monoclinic CdHg$_{7}$S$_{4}$Se$_{4}$ (Pm) by r²SCAN -> lattice constant a 7.413 Å, lattice constant b 4.275 Å, lattice constant c 14.18 Å
monoclinic Pt$_{7}$Cu$_{5}$ (C2/m) by PBEsol -> volume 13.7 Å³/atom
rhombohedral In$_{3}$Al$_{2}$P$_{3}$Sb$_{2}$ (R3m) by PBEsol (remark: without LO-TO splitting) -> highest zone-center phonon 414 cm-1
hexagonal NbNi$_{2}$Al (P6$_{3}$/mmc), (10-10) surface, t$_{film}$ = 10.4 Å by HSE06 -> calculated band gap 0.00 eV [expt.: bulk NbNi2Al (Fm-3m): band gap = 0 eV (a metal, no gap)]
cubic BaFeO$_{3}$ (Pm-3m) by r2SCAN+rVV10 -> density of states within about 0.4 eV of the Fermi level 0.160 states/eV per atom, spin polarisation near the Fermi level 36.36 %, largest spin moment on one atom 3.405 μB
cubic VCrMnGe (F-43m), neutral chromium antisite on the vanadium site, cell size N$_{atoms}$ = 32 by r²SCAN (remark: doubtful) -> mean outward shift of the defect site's first shell of neighbours 0.008 Å, largest shift of a host atom 0.018 Å
monoclinic SbSeCl (C2/m), two-dimensional crystal, 4L by r2SCAN+D3(BJ) -> calculated band gap 1.18 eV
monoclinic RuAsTe (P2$_{1}$/c) by rSCAN -> calculated smallest direct gap 1.356 eV